DFT results

[HSE06] Rb3K3TeS2Se3 (No. 146): volume = 37.7 Å³ per atom
[SCAN+rVV10] Nb4CuAl (No. 97): density of states within about 0.2 eV of the Fermi level = 0.819 states/eV per atom
[r²SCAN] TiNi2P2 (No. 139), same cell size and shape as ScNi2P2: computed band gap = 0.00 eV
[TPSS] HfTiAu2 (P4mm): density of states within about 0.2 eV of the Fermi level = 0.516 states/eV per atom, mean Fermi velocity = 4.366 10⁵ m/s
[revTPSS] Ti3In (No. 223) (remark: doubtful: it includes the strain energy of another functional's geometry): energy of formation = -0.18 eV per atom
[r²SCAN] K4CdAs2 (R-3m): mean electron mass = 0.26 electron masses
[GGA-PBEsol] tantalum tetratelluride (No. 124), +1.6% uniaxial strain parallel to [001]: energy relative to the unstrained cell = 2.207 meV/atom, uniaxial stress, positive in tension = 1.519 GPa
[GGA-PBEsol] Cu3Zn2Al (No. 65): computed band gap = 0.00 eV
[r2SCAN+rVV10] Ba2CaF6 (No. 71): mean electron mass = 0.53 electron masses
[r2SCAN+D3(BJ)] pyrite-type SiN2, +1.5% uniaxial strain parallel to [110] (remark: without LO-TO splitting): top optical phonon = 1024 cm⁻¹
[MACE-MPA-0 (machine-learned potential)] Y2Mn2FeCoGe4 (C222) (remark: without LO-TO splitting): top optical phonon = 237 cm⁻¹
[GGA-PBEsol] germanium disulfide (No. 33), same cell size and shape as SiS2: static permittivity = 10.2
[r²SCAN] Mg3CdO4 (No. 65), under 10 GPa (remark: without LO-TO splitting): top optical phonon = 638 cm⁻¹
[r²SCAN] TiSi3C4 (No. 25), +1% equibiaxial strain in (001): lowest optical phonon at the zone centre (negative if imaginary) = 209.8 cm⁻¹, mean electronic relative permittivity = 9.206, long-wavelength refractive index (mean over directions) = 3.034
[GGA-PBEsol] orthorhombic LaScO3 (Pnma), +1.6% biaxial strain in the (001) plane, other dimensions held: computed smallest direct gap = 3.916 eV [measured: unstrained LaScO3 (Pnma): band gap = 6.0 eV (onset of optical conductivity)]
[r²SCAN] K2Ga2GeO6 (C2/m), at 9 GPa: lowest optical phonon at the zone centre (negative if imaginary) = 123.1 cm⁻¹
[HSE06] ScGaN2 (Pmc21): computed smallest direct gap = 3.732 eV
[WC] Pt3CuAl2 (No. 156): density of states within about 0.2 eV of the Fermi level = 0.481 states/eV per atom
[r²SCAN] MgLa2SiO6 (No. 87), -1.2% equibiaxial strain in (001): strain normal to the (001) plane = 0.884 %
[r²SCAN] CuInCl4 (I-4) (remark: without LO-TO splitting): top optical phonon = 311 cm⁻¹
[MS-PBEl] In3AlAs4 (R3m): volume = 27.5 Å³ per atom
[rev-vdW-DF2] Nb4CN3 (No. 42) (remark: doubtful: it includes the strain energy of another functional's geometry): energy of mixing from NbN and NbC in the P-6m2 structure = -34.06 meV/atom
[GW (G₀W₀@r2SCAN)] HP-bismuth oxide: computed smallest direct gap = 2.449 eV [measured: Bi2O3 (β, tetragonal, P-421c): band gap = 2.58 eV]
[r²SCAN] LaRh2PtB (P4/mmm): resistivity times mean free path, ρλ (along c) = 69.86 10⁻¹⁶ Ω m²